According to r²SCAN+D3(BJ), Zr2HfSSe5 (space group P3m1) has an a-axis length of 3.752 angstrom, a cell parameter along the c axis of 18.38 angstrom, a crystallographic density D_x of 5.838 g/cc and a mean nearest-neighbour distance of 2.652 angstrom.
In experiments on C8H7BrO2 (P-1), a = 7.11, b = 7.747, c = 7.835 Å (single crystal, 173 K, single-crystal X-ray diffraction, on the paper's own axes). At the r²SCAN+D3(BJ) level, C8H7BrO2 (space group P-1) (at a pressure of 4 GPa) shows an a-axis length of 6.771 angstrom, a lattice constant b of 7.004 angstrom, a cell parameter along the c axis of 7.434 angstrom, a crystallographic density D_x of 2.284 g/cc, a mean nearest-neighbour distance of 1.183 angstrom and a minimum distance from C to its nearest neighbors of 1.077 angstrom.
At the DFT-r2SCAN level, Ba3MnSb2O6 (space group P-3m1) (at 3 GPa) shows an a-axis length of 5.796 angstrom, a cell parameter along the c axis of 6.924 angstrom, a crystallographic density D_x of 6.647 g/cc, a mean nearest-neighbour distance of 2.223 angstrom, a minimum distance from O to its nearest neighbors of 2.026 angstrom and a distance from O to its farthest first-shell neighbor of 2.130 angstrom.
In experiments on C4N5S3 (P-1), a = 4.446, b = 8.407, c = 9.671 Å (single crystal, 293 K, single-crystal X-ray diffraction, on the paper's own axes). According to r²SCAN+D3(BJ), C4N5S3 (space group P-1) has an a-axis length of 4.154 angstrom, a lattice constant b of 8.401 angstrom, a cell parameter along the c axis of 9.914 angstrom, a crystallographic density D_x of 2.193 g/cc and a mean nearest-neighbour distance of 1.427 angstrom.